First-principles data

crystal & space group & case & functional & remark & result & measured \\
\hline
ScIn2GaO6 & R3 & - & DFT-PBEsol & doubtful & directional harmonic mean hole mass ⟨1/m$_{h}$*⟩⁻¹ 1.886 m_e & - \\
yttrium fluoride & Pm$\bar{3}$m & - & GW (G₀W₀@PBE) & - & calculated minimum direct band gap 11.15 eV & - \\
lead hafnium titanium oxide Pb$_{2}$HfTiO$_{6}$ & P4mm & - & DFT-PBE & - & mean atomic volume 14.0 A^3/atom & - \\
iridium oxide & P4$_{2}$/mnm & +1% uniaxial strain along [001] & DFT (LDA) & without LO-TO splitting & ω$_{max}$(Γ) 790 cm-1 & unstrained IrO2 (rutile, P42/mnm): highest zone-centre phonon = 752 cm⁻¹ (Raman scattering) \\
InAl4Sb5 & R3m & at 2 GPa & PET-OMat-S (machine-learned potential) & - & mean atomic volume 30.2 A^3/atom & - \\
TiGa$_{3}$ intermetallic & Pm$\bar{3}$m & - & DFT (LDA) & doubtful & mean magnitude of the group velocity on the Fermi surface 5.528 10⁵ m/s & - \\
cadmium tin oxide CdSn$_{5}$O$_{6}$ & Pmm2 & -1.5% biaxial strain in the (001) plane & PBE+D3(BJ) & doubtful & density of states within about 0.4 eV of the Fermi energy 0.130 states/eV per atom & - \\
ZnCaCd$_{2}$Mg$_{2}$Se$_{6}$ & Cm & - & MACE-MPA-0+D3(BJ) (machine-learned potential) & without LO-TO splitting & ω$_{max}$(Γ) 292 cm-1 & - \\